{"compound": "Ru2TaTi", "space_group": "P4/mmm", "system": "P = 4 GPa", "method": "DFT-r2SCAN", "volume [Å^3/atom]": 14.8}
{"compound": "K2MoS6Zr", "space_group": "P4/mmm", "system": "P = 6 GPa", "method": "PET-OMat-S (machine-learned potential)", "volume [Å^3/atom]": 22.1}
{"compound": "HfS8Zr3", "space_group": "P-4m2", "method": "DFT-PBE", "remark": "doubtful", "hole effective mass mh* harmonically averaged over directions [mₑ]": 0.368}
{"compound": "As2CdCo2O8", "space_group": "Fddd", "method": "PBE+U", "magnetic moment per atom [Bohr magnetons per atom]": 0.00}
{"compound": "AsPRu2Ti2", "space_group": "P-6", "method": "DFT (LDA)", "volume [Å^3/atom]": 13.8}
{"compound": "KLaTi2O6", "space_group": "Pmm2", "system": "on the lattice of KLaHf2O6", "method": "DFT-PBEsol", "average electron effective mass [mₑ]": 1.26}
{"compound": "In", "space_group": "Im-3m", "method": "PET-OMat-S (machine-learned potential)", "volume [Å^3/atom]": 27.7, "measured": "In (I4/mmm): volume = 26.02 Å³/atom (diffraction)"}
{"compound": "GeIr4Si3", "space_group": "R3", "method": "DFT-PBE", "volume [Å^3/atom]": 13.8}
{"compound": "InLaO3", "space_group": "R-3c", "system": "ε_[0001] = +1%, uniaxial", "method": "MACE-MPA-0 (machine-learned potential)", "volume [Å^3/atom]": 14.5, "measured": "unstrained InLaO3 (Pnma): volume = 13.97 Å³/atom (295 K, diffraction)"}
{"compound": "GeFe2O4", "space_group": "Fd-3m", "system": "-1.2% biaxial strain in the (110) plane", "method": "DFT-PBEsol", "calculated energy band gap [eV]": 0.00, "measured": "unstrained GeFe2O4 (spinel, Fd-3m): optical gap = 2.3 eV (single crystal, approximate, optical absorption edge)"}
{"compound": "AsGaInP", "space_group": "R3m", "system": "-0.5% (0001) biaxial strain", "method": "DFT-PBEsol", "strain-induced change in total energy [meV/atom]": 0.547, "mean in-plane stress σ∥ (positive = tensile) [GPa]": -0.690}
{"compound": "Al4N5Y", "space_group": "R-3m", "system": "-1% (10-10) biaxial strain", "method": "DFT-PBE", "strain-induced change in total energy [meV/atom]": 3.060, "mean in-plane stress σ∥ (positive = tensile) [GPa]": -5.025}
{"compound": "Ge4Ni4Y3", "space_group": "Immm", "method": "DFT-PBE", "largest local magnetic moment (spin contribution) [Bohr magnetons]": 0.000}
{"compound": "C4Mo2TaW", "space_group": "P-6m2", "system": "ε_[1-100] = -1.5%, uniaxial", "method": "DFT-PBEsol", "a-axis lattice constant [angstrom]": 3.573, "unit cell dimension c [angstrom]": 8.589, "density [g cm⁻³]": 10.44, "average nearest-neighbor distance ⟨dNN⟩ [angstrom]": 2.071, "shortest Mo–neighbor distance in the first coordination shell [angstrom]": 2.069, "d_max from Mo to its first coordination shell [angstrom]": 2.167}
{"compound": "F4In2Ni", "space_group": "I4/mmm", "method": "DFT-r2SCAN", "remark": "not the ground state", "volume [Å^3/atom]": 16.6}
{"compound": "Bi2Se3Te3Y2", "space_group": "Cm", "system": "-4.5% (100) biaxial strain", "method": "PBE+D3(BJ)", "hole effective mass mh* harmonically averaged over directions [mₑ]": 0.308, "strain-induced change in total energy [meV/atom]": 32.62, "mean in-plane stress σ∥ (positive = tensile) [GPa]": -4.009}
{"compound": "CdZnSnO4", "space_group": "Pmma", "method": "DFT-r2SCAN", "remark": "doubtful: it includes the strain energy of another functional's geometry", "formation enthalpy [eV atom⁻¹]": -1.63}
{"compound": "BiVSi2S2", "space_group": "P4mm", "method": "DFT-PBE", "D(E) averaged from about 0.2 eV below to about 0.2 eV above EF [states/eV per atom]": 0.501, "spin polarization near the Fermi level [%]": 51.19, "largest local magnetic moment (spin contribution) [Bohr magnetons]": 1.016}
{"compound": "B11 AgTi", "system": "+1.5% (001) biaxial strain", "method": "PW91", "volume [Å^3/atom]": 17.6, "measured": "unstrained AgTi (P4/mmm): volume = 17.17 Å³/atom (diffraction)"}
{"compound": "MoReS2Te2", "space_group": "Imm2", "method": "DFT-PBE", "calculated energy band gap [eV]": 0.00}
{"compound": "Be4SeTe3", "space_group": "P-43m", "method": "DFT-r2SCAN", "density [g cm⁻³]": 4.855, "average nearest-neighbor distance ⟨dNN⟩ [angstrom]": 2.350, "a-axis lattice constant [angstrom]": 5.543, "⟨dNN⟩ (Be site, 4-fold coordination) [angstrom]": 2.401}
{"compound": "NiPd2In", "space_group": "F-43m", "system": "at 6 GPa", "method": "PBE+D2", "D(E) averaged from about 0.2 eV below to about 0.2 eV above EF [states/eV per atom]": 0.516, "average vF [10⁵ m/s]": 5.175}
{"compound": "CsBa2AsBr2", "space_group": "P-6m2", "method": "DFT-PBE", "GH [GPa]": 9.96, "Young's modulus (Voigt–Reuss–Hill average) [GPa]": 25.55, "elastic stiffness coefficient c11 [GPa]": 33.73, "elastic stiffness coefficient c12 [GPa]": 15.66, "elastic stiffness coefficient c13 [GPa]": 9.91}
{"compound": "GaO6Y3", "space_group": "R3", "method": "SevenNet-0 (machine-learned potential)", "remark": "without LO-TO splitting", "highest-frequency Γ mode without LO–TO splitting [cm^-1]": 584}